DFT results

With r²SCAN+D3(BJ), we obtain for Na₂GeO₃ [Cmc2₁] a directionally averaged hole effective mass (harmonic mean) of 3.396 mₑ.
With MACE-MPA-0 (machine-learned potential), we obtain for AgBiO₂ [P4mm] (cell parameters taken from AuBiO₂) (remark: doubtful: it relaxed to a cell whose proportions differ from the given one's by over 8%; without LO-TO splitting) a highest optical phonon frequency at Γ of 361 cm⁻¹.
Calculations on PX-phase PbTiO₃ ((001) in-plane biaxial strain of +1.2%) with PBEsol yield a volume of 15 Å³ per atom. When unstrained PbTiO3 (I4/m) is measured, the volume is 14.65 Å³/atom (293 K, diffraction).
With PBEsol, we obtain for lonsdaleite (C) [P63/mmc] an elastic stiffness c33 of 1346 GPa, an elastic stiffness c44 of 464.1 GPa, a Poisson's ratio (Voigt–Reuss–Hill average) of 0.077, an empirically estimated Vickers hardness of 80.86 GPa, an aggregate compressional wave velocity VP of 18.13 km s⁻¹ and an aggregate shear-wave velocity VS of 12.28 km s⁻¹. Experiment gives C (cubic, Fd-3m) a longitudinal speed of sound of 18.2 km/s and a transverse speed of sound of 12.304 km/s (0 K). Experiment gives C (diamond, Fd-3m) a Poisson's ratio of 0.07 (298 K) and a Vickers hardness of 100 GPa (nominal value).
Calculations on cubic perovskite CsSnF₃ with HSE06+D3(BJ) yield a calculated band gap of 2.6 eV.
With PBE+D3(BJ), we obtain for VW₂NbS₈ [Pmm2] (+2% strain applied along the [100] axis) a longest V–X distance (X = first-shell neighbor) of 2.377 Å and a mean transverse strain ε_trans of -0.352 %.
With GFN1-xTB (tight binding), we obtain for Ti7C3N4 [I4mm] (at 4.5 GPa) a volume of 9 Å³ per atom.
With PBE, we obtain for 2H-AgGaO₂ [P6₃/mmc] a B0 of 136 GPa. Measurements on AgGaO2 (delafossite, R-3m) find a bulk modulus of 172 GPa (powder, high-pressure X-ray diffraction).
Calculations on an atomically thin sheet of SnPt₂S₂Te₃Se (uniaxial ε = +2.4% along the shortest lattice translation) with r2SCAN (remark: doubtful) yield an EA of 4.2 eV.
Calculations on Sn₂Ge₃SiN₈ [Cm] (+2.4% axial strain along [001] at fixed cross-section) with PW91 yield an electron effective mass m* of 0.14 mₑ.
Calculations on HfNbV₂O₈ [C2/m] (+2.4% biaxial (100) strain at constant perpendicular cell length) with PBE yield a net spin moment of 0.2 μ_B/atom.
With PBEsol, we obtain for Sn₂SbVO₆ [Pmm2] (cell parameters taken from Sn₂SbNbO₆) a net spin moment of 0.1 μ_B/atom.